Simulation summary

Formula; Symmetry; Case; experiment; Theory; Remark; Result
Cu4SnP10; R3m, no. 160; vacancy on the P sublattice (V_P), 9b site (0.17, 0.83, 0.33); -; r2SCAN with HSE06 band edges; -; emission width at 300 K (hole capture at charge 0) 0.27 eV
zinc orthostannate; P4122, no. 91; F-on-O substitution (F_O), Wyckoff 8d, x = 0.01, y = 0.26, z = 0.76; -; r2SCAN with HSE06 band edges; -; "transition level above valence band (+1/0) 3.23 eV; transition level below conduction band (+1/0) 0.03 eV"
CdZnSe2; I-42d; Cd vacancy, in the growth that favours it most; -; r2SCAN+rVV10 with HSE06 band edges; further charges may be stable; formation energy with Fermi level in mid gap 1.50 eV
TaVO5; P21/c, no. 14; W-on-Ta substitution (W_Ta), site multiplicity 4, Wyckoff letter e, coordinates 0.06 0.25 0.36; -; DD-RSH-CAM; further charges may be stable; "transition level above valence band (+1/-1) 3.77 eV; transition level below conduction band (+1/-1) 1.36 eV"
(010) GdBiO3 surface; Cm, no. 8; Gd-terminated, with 2 O beneath; -; r²SCAN; -; calculated gap at face 3.18 eV
(11-20) ternary skutterudite Rh2Ge3Se3 surface; -; Se-terminated, with Ge beneath, from the bulk band edges; -; r²SCAN; -; ionization energy 4.77 eV
cubic perovskite lead zirconate; -; -; PbZrO3 (Pbam): volume = 14.25 Å³/atom (300 K, diffraction); r²SCAN; -; volume 14.4 Å³ per atom
zinc-blende SiGe; F-43m; Si vacancy, an ordered alloy; -; HSE; at or just beyond a band edge in HSE06; "transition level above valence band (+2/+1) -0.06 eV; transition level below conduction band (+2/+1) 1.16 eV"
α-strontium cyanamide; Pnma, no. 62; hole trapped by its own lattice distortion; -; r²SCAN; -; "trapping energy 0.43 eV; level above valence band 1.26 eV; distortion energy 0.83 eV; hopping barrier 0.11 eV"
ordered ZnTe0.5Se0.5; I-42d, no. 122; neutral vacancy on the Se sublattice (V_Se), μ_Se at the Se-rich limit; -; r2SCAN+rVV10; -; formation energy 3.91 eV
MgZn2(AsO4)2; P21/c, no. 14; Si-on-As substitution (Si_As); -; r2SCAN with HSE06 band edges; -; "zero phonon line (electron capture at charge 0) 2.82 eV; relaxation energy (electron capture at charge 0) 1.01 eV; mean phonon energy (electron capture at charge 0) 75 meV; lower bound on the Huang Rhys factor (electron capture at charge 0) 13.5; classical barrier to nonradiative capture (electron capture at charge 0) 0.81 eV; emission peak if radiative (electron capture at charge 0) 1.81 eV"
Cu2SiTe3; Cc, no. 9; Te antisite on the Si site (Te_Si), in the growth regime where the defect forms most readily; -; r2SCAN+rVV10 with HSE06 band edges; further charges may be stable; "formation energy with Fermi level at valence band top (charge 0) 1.59 eV; formation energy with Fermi level at valence band top (charge -1) 2.12 eV; formation energy with Fermi level at valence band top (charge -2) 3.08 eV"
defect spinel Zn2Ti3O8; -; Ti antisite on the Zn site (Ti_Zn), in the growth regime where the defect forms most readily; -; r2SCAN with HSE06 band edges; further charges may be stable; formation energy with Fermi level in mid gap -2.04 eV
(110) TaNiB surface; Cmcm, no. 63; Ta-terminated, with Ni beneath; -; r²SCAN; -; outer atoms move out from slab middle (Ta) -0.17 Å
ordered Sc0.25Ga0.75N; Cm, no. 8; vacancy on the Sc sublattice (V_Sc), in the growth regime where the defect forms most readily; -; r2SCAN with HSE06 band edges; further charges may be stable; formation energy with Fermi level in mid gap 6.00 eV
Sr2ZrO4; Pbam; N on O's site, site 4g at 0.21 0.05 0, in the growth that favours it most; -; r2SCAN with HSE06 band edges; further charges may be stable; formation energy with Fermi level in mid gap 1.18 eV